In the lab, CsMoO2(PO4) (Fddd) shows a volume of 15.39 Å³/atom (diffraction). At the DFT (r2SCAN) level, CsMoO2(PO4) [Fddd] shows a volume of 15.8 A^3/atom.
At the r2SCAN+U level, CrVO5 [Pmn2_1, #31] shows a volume of 13.0 A^3/atom.
According to r2SCAN+rVV10, KTa(BO3)2 [R-3, #148] has a volume of 12.2 A^3/atom.
In the lab, LaCuGa3 (I4mm) shows a volume of 19.17 Å³/atom (293 K, diffraction). According to DFT (r2SCAN), LaCuGa3 [I4mm] has a volume of 19.1 A^3/atom.